## Li4OCl2 (I4/mmm)
LDA results
εs: 15.8

## TaNb5Fe2 (I4/mmm)
r2SCAN results
mean atomic volume: 16.4 Å³ per atom

## RbSc2Cl7 (rubidium scandium chloride) (No. 65), +1.5% (001) biaxial strain
DD-PBE0 results
theoretical electronic band gap: 5.02 eV

## RbKBaSrI6 (R3)
r2SCAN+D4 results
mean high-frequency relative permittivity: 2.885
n∞ (orientational average): 1.698
Δn (ne − no): -0.004

## MnPd2Pb (Fm-3m), on the lattice of MnPd2Sn
r2SCAN+rVV10 results
mean density of states in a window of roughly ±0.2 eV centred on EF: 0.384 states/eV per atom
average Fermi velocity: 8.118 10⁵ m/s
DOS spin polarization near EF: -6.89 %
highest spin magnetic moment among all atomic sites: 4.264 μ_B

## Mg2CrSO8 (No. 38)
PBEsol results
εs: 7.3

## BaSb2O6 (C2/m)
GW (G₀W₀@PBEsol) results
theoretical electronic band gap: 3.94 eV

## Zr4Sc2C3 (C2/m)
LDA results
formation energy per atom: -0.63 eV/atom

## OsAgO4 (I-4)
MACE-MPA-0 (machine-learned potential) results
remark: doubtful: it relaxed to a cell whose proportions differ from the given one's by over 8%
mean atomic volume: 23.5 Å³ per atom

## TaNb3Mo4 intermetallic (No. 25)
HSEsol results
theoretical electronic band gap: 0.00 eV

## BeInAlSe4 (beryllium indium aluminum selenide) (No. 82)
r2SCAN results
lowest optical phonon frequency at Γ (imaginary shown as negative): 82.14 1/cm
mean κ_lat (T = 300 K): 8.282 W/(m K)
lattice thermal conductivity κ⊥ (normal to c) at 300 K: 8.136 W/(m K)
c-axis κ_lat at 300 K: 8.574 W/(m K)
Tr(κL)/3 at 300 K with zero isotopic mass variance: 8.510 W/(m K)

## K6OTe2 (No. 225)
r2SCAN results
remark: doubtful
mh* (harmonic average over directions): 0.839 m_e

## La8AgAuAl2 intermetallic (No. 139)
revTPSS results
theoretical electronic band gap: 0.00 eV

## MgMoN2 (P63/mmc), -3% biaxial strain in the (10-10) plane
optB88-vdW results
energy relative to the unstrained structure: 34.02 meV per atom
mean in-plane stress σ∥ (positive = tensile): -19.18 GPa

## InGa2P2As (No. 119), at p = 3 GPa
r2SCAN results
unit-cell parameter a: 3.955 Å
lattice constant c: 16.89 Å
ρ_calc: 4.919 g/cm3
mean distance to the closest neighbouring atom: 2.394 Å
shortest In nearest-neighbour distance: 2.504 Å
first-shell In bond distance (max.): 2.504 Å

## IrGaAl2 intermetallic (No. 63)
PBEsol results
mean atomic volume: 15.2 Å³ per atom

## InBiTa2O8 (indium bismuth tantalum oxide) (No. 2)
r2SCAN results
unit-cell parameter a: 5.368 Å
unit cell dimension b: 7.601 Å
lattice constant c: 7.641 Å
ρ_calc: 8.830 g/cm3
mean distance to the closest neighbouring atom: 1.982 Å
mean bond length at the In site for 6-fold coordination: 2.188 Å

## Ca4AuCu intermetallic (No. 97), +1% (001) biaxial strain
PBEsol results
remark: without LO-TO splitting
highest Γ-point phonon frequency: 189 1/cm

## Zn3TeS2 (No. 24)
r2SCAN results
theoretical electronic band gap: 1.52 eV

## In2Al2PAs3 (No. 156), -1.2% (10-10) biaxial strain
TASK results
theoretical electronic band gap: 1.91 eV

## LaCu4Ag2 intermetallic (No. 139)
PBEsol results
formation energy per atom: -0.07 eV/atom

## CdZn3Hg2S5Se (Cm)
r2SCAN+rVV10 results
me*: 0.11 m_e

## Ba3Pt3AlZn2In3 (No. 8)
PET-OMat-S (machine-learned potential) results
formation energy per atom: -0.57 eV/atom

## SrAg6F8 (strontium silver fluoride) (No. 148), ε_[1-100] = +1.5%, uniaxial
r2SCAN results
lowest optical phonon frequency at Γ (imaginary shown as negative): 29.19 1/cm

## W3Ti (Fm-3m)
PBEsol+DMFT results
maximum dynamically screened moment of a d shell in the paramagnetic state: 0.118 μ_B
largest instantaneous d-shell magnetic moment: 1.587 μ_B
quasi-particle mass in units of the bare band mass: 1.046

## tetragonal argentic oxide
PBEsol results
mean atomic volume: 13.2 Å³ per atom
expt.: volume 13.31 Å³/atom (diffraction)

## Na4RaP2 (sodium radium phosphide) (No. 166)
r2SCAN+D3(BJ)+SOC results
theoretical electronic band gap: 1.30 eV

## PbGe5 (lead germanide) (No. 115)
SOGGA results
mean density of states in a window of roughly ±0.4 eV centred on EF: 0.144 states/eV per atom

## ZnCd2 (Fm-3m)
PBEsol results
direction-averaged resistivity scaling figure of merit (ρ0λ): 8.756 10⁻¹⁶ Ω m²
ν (Hill average): 0.369
polycrystalline longitudinal sound velocity: 3.217 km s⁻¹
isotropic aggregate VS: 1.466 km s⁻¹
Debye temperature ΘD from the average sound velocity: 178.8 K

## TaMo4 intermetallic (No. 87)
HSEsol results
remark: without LO-TO splitting
highest Γ-point phonon frequency: 278 1/cm

## TiNbC (I41md)
HSE06 results
mean density of states in a window of roughly ±0.4 eV centred on EF: 0.452 states/eV per atom

## Mg3IrAu2 intermetallic (No. 123)
vdW-DF-cx results
formation energy per atom: -0.50 eV/atom